According to r2SCAN meta-GGA, Zr3RuO (zirconium ruthenium oxide) in Cmcm, no. 63 has a B_0 of 167 GPa. At the r²SCAN+rVV10 level, Pr3AlN in Pm-3m shows a B_0 of 80 GPa. According to r²SCAN+rVV10, C8H7BF3K in Pca21, no. 29 has a B_0 of 10 GPa. At the r²SCAN+U level, La2MgMoO6 (lanthanum magnesium molybdenum oxide) in P21/c, no. 14 shows a B_0 of 155 GPa. At the r2SCAN meta-GGA level, ScZrFeNi intermetallic in P4mm, no. 99 shows a B_0 of 109 GPa. According to r2SCAN meta-GGA, Ag2AlCr2S6 (silver aluminum chromium sulfide) in C2/m, no. 12 has a B_0 of 64 GPa. At the r2SCAN meta-GGA level, NiGe2 in Cmce shows a B_0 of 124 GPa. According to r2SCAN meta-GGA, Sc3VRu4 in P4/mmm has a B_0 of 176 GPa. At the r²SCAN+U level, Ba2MnO3F in P4/nmm, no. 129 shows a B_0 of 94 GPa. According to r2SCAN meta-GGA, VCr5 intermetallic in Cmmm, no. 65 has a B_0 of 116 GPa. At the r2SCAN meta-GGA level, ZrAu3 intermetallic in Pmmn, no. 59 shows a B_0 of 159 GPa. According to r2SCAN meta-GGA, Nb4GaC2S in P-6m2, no. 187 has a B_0 of 192 GPa. At the r2SCAN meta-GGA level, RbNdO2 (rubidium neodymium oxide) in R-3m, no. 166 shows a B_0 of 77 GPa. According to r²SCAN+rVV10, Y2MgTe4 in Fd-3m has a B_0 of 45 GPa. At the r2SCAN meta-GGA level, V4SiSb2 in I4/mcm, no. 140 shows a B_0 of 89 GPa. At the r2SCAN meta-GGA level, BaRh2In9 intermetallic in P6/mmm, no. 191 shows a B_0 of 64 GPa. According to r²SCAN+rVV10, Ba3SiS5 in Pnma, no. 62 has a B_0 of 46 GPa. At the r2SCAN meta-GGA level, α-Cu2P2O7 shows a B_0 of 93 GPa. At the r²SCAN+U level, MgCrO3 in P-1 shows a B_0 of 178 GPa. At the r2SCAN meta-GGA level, TaMo2Si6 (tantalum molybdenum silicide) in C222, no. 21 shows a B_0 of 212 GPa. At the r2SCAN meta-GGA level, Ca9As3N2 in P-3m1, no. 164 shows a B_0 of 50 GPa. At the r2SCAN meta-GGA level, Y2PtZn intermetallic in P21/m, no. 11 shows a B_0 of 82 GPa. At the r2SCAN meta-GGA level, tulameenite (FePt2Cu) shows a B_0 of 221 GPa. According to r²SCAN+rVV10, Ba7Sb4O in C2/m has a B_0 of 25 GPa. According to r2SCAN meta-GGA, La3Ni8Sn intermetallic in R3m, no. 160 has a B_0 of 114 GPa. According to r2SCAN meta-GGA, Sr2IrSn2 intermetallic in C2/m, no. 12 has a B_0 of 51 GPa. At the r2SCAN meta-GGA level, Zr3Rh intermetallic in Cmcm, no. 63 shows a B_0 of 110 GPa. According to r2SCAN meta-GGA, YPt9Ga2 intermetallic in P4/mmm, no. 123 has a B_0 of 217 GPa. At the r2SCAN meta-GGA level, AgAu5 intermetallic in Cmmm, no. 65 shows a B_0 of 145 GPa. At the r²SCAN+U level, orthoferrite SmFeO3 in Pnma, no. 62 shows a B_0 of 190 GPa. Experimentally, it has a bulk modulus of 183 GPa (orthorhombic perovskite, powder, synchrotron XRD in diamond anvil cell). At the r2SCAN meta-GGA level, HfZrZn intermetallic in Fmmm, no. 69 shows a B_0 of 111 GPa. According to r2SCAN meta-GGA, Sc3CoNi2 in P4/mmm has a B_0 of 110 GPa.